Crystal & Symmetry & System & measured & Method & Remark & Result \\
\hline
SrMgSnSe4 & Fdd2 & - & volume 28.47 Å³/atom (293 K, diffraction) & r2SCAN0 & - & cell volume per atom 29.0 A^3/atom \\
fluorite calcium difluoride & - & - & formation enthalpy -291.5 kcal/mol (298 K) & PBE+D3 & - & heat of formation -3.99 eV per atom \\
Cs$_2$ZnSn$_3$Se$_8$ & P2$_1$2$_1$2$_1$, No. 19 & - & a = 7.815, b = 12.653, c = 18.375 Å (293 K, diffraction, on the paper's own axes) & PBE & it relaxed far from the starting structure & lattice parameter along the a axis 7.934 Å; b lattice parameter 13.743 Å; unit cell dimension c 18.918 Å \\
Cu2O(SO4) & C2/m & - & a = 9.37, b = 6.319, c = 7.639 Å (on the paper's own axes) & SCAN & - & lattice parameter along the a axis 9.340 Å; b lattice parameter 6.274 Å; unit cell dimension c 7.621 Å; β 122.34 degrees \\
CsYHgSe$_3$ & Cmcm, No. 63 & - & - & optB86b-vdW & - & heat of formation -1.29 eV per atom \\
LuCo$_3$ & R$\bar{3}$m, No. 166 & - & - & PBE0 & - & magnetic moment per atom 1.17 μ_B/atom \\
Ba$_3$Bi$_2$TeO$_9$ & P$\bar{3}$c1, No. 165 & structure from r2SCAN relaxation & - & HSE06 with spin-orbit coupling & - & calculated energy gap 2.22 eV \\
half-Heusler zirconium nickel stannide & - & - & volume 18.91 Å³/atom (diffraction) & LDA & - & cell volume per atom 18.1 A^3/atom \\
montebrasite (LiAl(PO$_4$)(OH)) & - & - & volume 8.90 Å³/atom (diffraction) & LDA & - & cell volume per atom 8.6 A^3/atom \\
α-anhydrous beryllium sulfate & - & structure from r2SCAN relaxation & formation enthalpy -287 kcal/mol, or -2.074 eV/atom (α, 298 K) & RPA & - & heat of formation -1.96 eV per atom \\
antifluorite sodium monoxide & - & - & formation enthalpy -414.22 kJ/mol (298.15 K) & r2SCAN & - & heat of formation -1.34 eV per atom \\
NaCrSi$_2$O$_6$ & C2/c, No. 15 & - & ordered moment 2.3 μB (for Cr) & revTPSS & - & Cr spin magnetic moment m$_s$ 2.35 Bohr magnetons \\